First-principles data

carbon tetrafluoride phase II, at 0.5 GPa by rev-vdW-DF2 → mean atomic volume 12 Å³/atom [measured: CF4 (C2/c) at ambient pressure: volume = 13.28 Å³/atom (diffraction)]